DFT results

According to r2SCAN meta-GGA, L1₁-ordered PtCu has a volume per atom of 13.6 Å^3/atom.
According to PBE+D3, ordered CdS<sub>0.5</sub>Te<sub>0.5</sub> (space group P3m1) (uniaxially strained by -1% along [11-20]) has a volume per atom of 29.9 Å^3/atom.
According to DFT (PBE), CaCu<sub>2</sub>O<sub>2</sub> (space group I4<sub>1</sub>/amd) (at 15 GPa) has a lattice parameter a of 4.946 Å, a c of 9.576 Å, a D<sub>calc</sub> of 5.648 g/cm^3, an average nearest-neighbour interatomic distance of 1.921 Å, a shortest Cu–X distance (X in the first shell) of 1.846 Å and a d<sub>max</sub> from Cu to its first coordination shell of 1.846 Å.
Experimentally, LaTaO4 (Cmc21) has a volume of 13.63 Å³/atom (diffraction). According to MACE-MPA-0 (machine-learned potential), LaTaO4 (space group P-4m2) has a volume per atom of 12.6 Å^3/atom.
At the MACE-MPA-0 (machine-learned potential) level, PbHfO3 (space group Amm2) (+1.2% biaxial strain in the (100) plane) shows an E<sub>strained</sub> − E<sub>unstrained</sub> of 3.390 meV/atom and a mean biaxial stress (tension positive) of 2.978 GPa.
According to DFT (PBEsol), Cu<sub>2</sub>ZrP<sub>2</sub> (space group P-3m1) (+1.6% (0001) biaxial strain) has a calculated band-gap energy of 0.00 eV.
At the DFT-LDA level, TiZn2 (space group Fd-3m) (started as Fd-3m) (remark: doubtful: it includes the strain energy of another functional's geometry) shows a formation energy of -0.22 eV per atom.
According to MACE-MPA-0 (machine-learned potential), Hf<sub>2</sub>TiNbSi<sub>4</sub> (space group Pmmm) has a formation energy of -0.43 eV per atom.